First-principles data

BeS (beryllium sulfide) [P-3m1, #164] by r²SCAN+D3(BJ) -> volume 15.6 Å³ per atom
intermetallic La2AgSn2 [P4/mbm, #127] by PET-OMat-S (machine-learned potential) -> volume 29.2 Å³ per atom
Ta7NbN6 (tantalum niobium nitride) [C2/m, #12] by PBEsol -> volume 11.6 Å³ per atom
Ag2GeS3 [Imm2] by r2SCAN -> volume 22.2 Å³ per atom [experiment: Ag2GeS3 (Cmc21): volume = 22.06 Å³/atom (diffraction)]